Volume: calculated and measured

NbSeF9 (R3): lab: 16.45 Å³/atom (diffraction) | calculated: r2SCAN+rVV10 14.71 Å³/atom
HgO (Pnma): lab: 16.07 Å³/atom (diffraction) | calculated: HSE06 18.03 Å³/atom; PBE 18.73 Å³/atom
LaAuSb (P63/mmc): lab: 26.13 Å³/atom (295 K, diffraction) | calculated: PET-MAD-S 1.6 (machine-learned potential) 26.99 Å³/atom; r²SCAN 27.12 Å³/atom; PBEsol 25.92 Å³/atom; r2SCAN+rVV10 26.65 Å³/atom
Sr3Sc(BO3)3 (R-3): lab: 12.20 Å³/atom (diffraction) | calculated: r²SCAN 12.18 Å³/atom
BaMg2Pb2 (P4/nmm): lab: 30.27 Å³/atom (diffraction) | calculated: r²SCAN 30.56 Å³/atom; PET-OMat-S (machine-learned potential) 31.36 Å³/atom; PBEsol 29.76 Å³/atom; SevenNet-0 (machine-learned potential) 31.27 Å³/atom; PBE 31.32 Å³/atom; r2SCAN+rVV10 30.01 Å³/atom
NbGa3 (I4/mmm): lab: 15.65 Å³/atom (293 K, diffraction); 15.69 Å³/atom (diffraction) | calculated: PET-OMat-S (machine-learned potential) 16.12 Å³/atom; PET-OMAD-S (machine-learned potential) 15.45 Å³/atom; PBE 16.11 Å³/atom; HSE06 15.69 Å³/atom; OFR2 15.41 Å³/atom; PBEsol 15.44 Å³/atom; LDA 15.09 Å³/atom; PBE+rVV10L 15.9 Å³/atom
olivine-type NaHoGeO4: lab: 13.85 Å³/atom (diffraction) | calculated: r²SCAN 13.65 Å³/atom
Na2Co(PO4)F (Pbcn): lab: 11.75 Å³/atom (298 K, diffraction) | calculated: r2SCAN+U 11.63 Å³/atom
C4H8N2O4 (Pbca): lab: 8.38 Å³/atom (120 K, diffraction) | calculated: r2SCAN+rVV10 7.99 Å³/atom
Ca2Sb2S5 (P21/c): lab: 25.33 Å³/atom (diffraction) | calculated: r2SCAN+rVV10 25.11 Å³/atom
La3Ni4Ga2 (C2/m): lab: 19.89 Å³/atom (diffraction) | calculated: r²SCAN 19.55 Å³/atom; MACE-MPA-0 (machine-learned potential) 19.82 Å³/atom; r2SCAN+rVV10 19.26 Å³/atom; PBEsol 18.89 Å³/atom; PET-OMat-S (machine-learned potential) 19.77 Å³/atom
Cs2Cd3Te4 (Ibam): lab: 37.08 Å³/atom (diffraction) | calculated: r²SCAN 39.45 Å³/atom; PBE0 39.77 Å³/atom; rVV10 39.12 Å³/atom; HSE06 39.69 Å³/atom; PBEsol 37.31 Å³/atom; PBE+D3 37.77 Å³/atom; PBE 40.67 Å³/atom; LDA 35.33 Å³/atom
SiO2 (Cc): lab: 14.74 Å³/atom (diffraction) | calculated: mBEEF 15.24 Å³/atom; LDA 14.59 Å³/atom; PBEsol 15.51 Å³/atom; rev-vdW-DF2 14.5 Å³/atom; r²SCAN 15.05 Å³/atom; PBE 15.72 Å³/atom; PET-OMAD-S (machine-learned potential) 15.44 Å³/atom; HSE06 15.66 Å³/atom
C10H16B2N2O2 (C2/c): lab: 9.24 Å³/atom (173 K, diffraction) | calculated: r2SCAN+rVV10 8.65 Å³/atom
C7N2S2F5 (C2/c): lab: 13.47 Å³/atom (90 K, diffraction) | calculated: r2SCAN+D4 13.27 Å³/atom; r2SCAN+rVV10 12.93 Å³/atom
thiospinel MnSc2S4: lab: 21.30 Å³/atom (diffraction) | calculated: PBE 21.28 Å³/atom; SevenNet-0 (machine-learned potential) 21.36 Å³/atom; r2SCAN+rVV10 21.07 Å³/atom; r²SCAN 21.3 Å³/atom